DFT results

## strontium titanium trioxide (SrTiO3) in P4mm
GW (G₀W₀@PBE) results
computed direct gap Eg,dir: 3.725 eV
measured: SrTiO3 (perovskite, Pm-3m): smallest direct gap 3.75 eV (ellipsometry)

## PbAsSe, sheet
revPBE results
computed band gap Eg: 0.83 eV

## GeSi3O8 in C2/m, -2.4% biaxial strain in the (001) plane
DFT-PBEsol results
volume: 8.0 Å^3/atom

## Mn2ZnAl in P4/mmm, +0.8% uniaxial strain along [001]
PET-OMat-S (machine-learned potential) results
energy relative to the unstrained structure: 0.321 meV/atom
uniaxial stress (tension positive): 0.873 GPa

## Li2CdZnP2 in R3m, -4.5% uniaxial strain along [1-100]
PET-OMat-S (machine-learned potential) results
volume: 17.1 Å^3/atom

## ordered MoS1.5Se0.5 in P3m1, -3% uniaxial strain along [1-100]
rev-vdW-DF2 results
computed band gap Eg: 0.81 eV
measured: MoS1.5Se0.5 (alloy, P63/mmc): optical gap 1.79 eV (1 layer, photoluminescence)

## CsYNi4As4 in C2/m
DFT-PBEsol results
volume: 20.0 Å^3/atom

## Zr2NbRu3Si3 in Amm2
DFT (LDA) results
E_f: -0.86 eV/atom

## Li2MnV2O7 in Cmcm
PBE+U results
net magnetic moment μ: 0.00 Bohr magnetons per atom

## SrAgSCl in P4/nmm
SevenNet-0 (machine-learned potential) results
Hill-averaged shear modulus GH: 8.00 GPa
Young's modulus (Voigt–Reuss–Hill average): 22.46 GPa
C11: 55.28 GPa
C12: 24.42 GPa
C13: 33.11 GPa
C33: 57.64 GPa

## Ta3VO8 in Cmmm
PET-OMat-S (machine-learned potential) results
Hill-averaged shear modulus GH: 82.26 GPa
Young's modulus (Voigt–Reuss–Hill average): 214.5 GPa
Voigt-Reuss-Hill Poisson ratio ν_VRH: 0.304
polycrystalline longitudinal elastic wave velocity vl: 5.917 km s⁻¹
transverse wave speed cT in a polycrystalline solid: 3.142 km s⁻¹
Debye temperature from elastic constants: 456.8 K

## ZrTa2Si3 in P-3m1
MACE-MPA-0 (machine-learned potential) results
minimum optical phonon frequency ω_min at the Γ point (imaginary modes negative): 101.9 cm^-1